According to GLLB-SC, NbBiLi2O6 [R3] has a theoretical minimum direct energy gap of 3.356 eV. According to DFT (PBEsol), Si2GeN4 [P21/m] (ε_biax = -1.2% in the (100) plane) has a theoretical minimum direct energy gap of 3.915 eV. At the MS2 level, BaCsI3 [Pnma] shows a theoretical minimum direct energy gap of 4.156 eV. According to r2SCANh, SnSSe [P3m1] (ε_biax = +0.8% in the (0001) plane) has a theoretical minimum direct energy gap of 1.556 eV. According to HSE06@PBE, Y2GeSnO7 [Cm] (-2.25% biaxial strain in the (010) plane) has a theoretical minimum direct energy gap of 5.158 eV. According to GW (G0W0 from PBE), ordered CsTa0.5Nb0.5O3 [Fm-3m] has a theoretical minimum direct energy gap of 2.337 eV. In the lab, ZnO (P63mc) shows a band gap of 3.37 eV (wurtzite, bulk). At the DFT-LDA level, wurtzite ZnO [P63mc] shows a theoretical minimum direct energy gap of 1.022 eV. According to HSE06@PBE, MgCaNH [I-4m2] has a theoretical minimum direct energy gap of 3.067 eV. According to DFT (PBEsol), ordered In0.75Al0.25P0.75Sb0.25 [Amm2] (remark: doubtful: the gap is so narrow that the bands may be crossed or inverted) has a theoretical minimum direct energy gap of 0.107 eV. According to PBE0, ordered Ga0.8Al0.2As0.8Sb0.2 [Imm2] has a theoretical minimum direct energy gap of 1.421 eV. According to DFT (PBEsol), Al2In3BN6 [P31m] (+1% [0001] uniaxial strain) has a theoretical minimum direct energy gap of 0.686 eV. According to GW (G0W0 from PBEsol), K2BiNbO6 [Fm-3m] (on the lattice of K2TaNbO6) has a theoretical minimum direct energy gap of 2.184 eV. According to HSE06 hybrid DFT, Sc2In3Al3N8 [Cmm2] (+2.25% shear strain between [100] and [001]) has a theoretical minimum direct energy gap of 2.620 eV. Measurements on In0.5Al0.5N (alloy, wurtzite, P63mc) find an optical gap of 2.56 eV (film, sputtered on sapphire, degenerate n-type 10^20-10^21 cm-3, Burstein-Moss shifted). At the GW (G0W0 from PBE) level, ordered In0.5Al0.5N [P3m1] (in the unit cell of ScAlN2) shows a theoretical minimum direct energy gap of 1.631 eV. According to DFT (PBE), Na2MgSi2O6 [R-3] has a theoretical minimum direct energy gap of 3.678 eV. According to DFT (PBE), ordered Ge0.5Si0.5O2 [I-4] (ε_biax = +2.4% in the (110) plane) has a theoretical minimum direct energy gap of 5.173 eV. At the HSE06 hybrid DFT level, ZrLa2BaO6 [P21/c] shows a theoretical minimum direct energy gap of 3.821 eV. According to HSE06 hybrid DFT, ordered SrZr0.5Ti0.5O3 [I4/m] (-2.25% [110] uniaxial strain) has a theoretical minimum direct energy gap of 4.211 eV. At the HSEsol level, SnTiSr2O6 [P4/mmm] (in the unit cell of Ba2TiSnO6) shows a theoretical minimum direct energy gap of 3.582 eV. According to r2SCAN meta-GGA, monoclinic NbInO4 has a theoretical minimum direct energy gap of 3.885 eV. Experiment gives CdZnSe2 (alloy, F-43m) a band gap of 2.1 eV (experimental value quoted from Adachi's 2009 compilation). At the PBE0 level, CdZnSe2 [P-4m2] shows a theoretical minimum direct energy gap of 2.555 eV. Measurements on Mg0.5Zn0.5O (alloy, P63mc) find a band gap of 4.5 eV (film). At the HSE06@PBE level, ordered Mg0.5Zn0.5O [P-4m2] shows a theoretical minimum direct energy gap of 3.599 eV. In experiments on GaCuO2 (Pna21), the band gap is 1.47 eV (powder, diffuse reflectance absorption edge). According to GW (G0W0 from PBE), 2H-GaCuO2 has a theoretical minimum direct energy gap of 3.040 eV. According to GW (G0W0 from PBE), MgLiAs [F-43m] (+1.5% [001] uniaxial strain, lateral dimensions fixed) has a theoretical minimum direct energy gap of 2.422 eV.